compound  symmetry  system  method  remark  result  expt.
delafossite PdCoO2  R-3m  +1.5% uniaxial strain along [0001], other dimensions held  r²SCAN  doubtful: two programs disagree under PBEsol  Drude plasma energy (along c) 0.278 eV; resistivity times mean free path, ρλ (along c) 3915 10⁻¹⁶ Ω m²  unstrained PdCoO2 (R-3m): plasma energy 0.285 eV (single crystal, along c, 295 K, polarized reflectance)
tetragonal Au3NbW2  P4/mmm  -  r²SCAN  doubtful  Drude plasma energy (along c) 5.003 eV; resistivity times mean free path, ρλ (along c) 16.21 10⁻¹⁶ Ω m²  -
Ti2NiGa  P4/mmm  on the lattice of Sc2NiGa  r²SCAN  doubtful: two programs disagree under PBEsol  Drude plasma energy (along c) 2.705 eV  -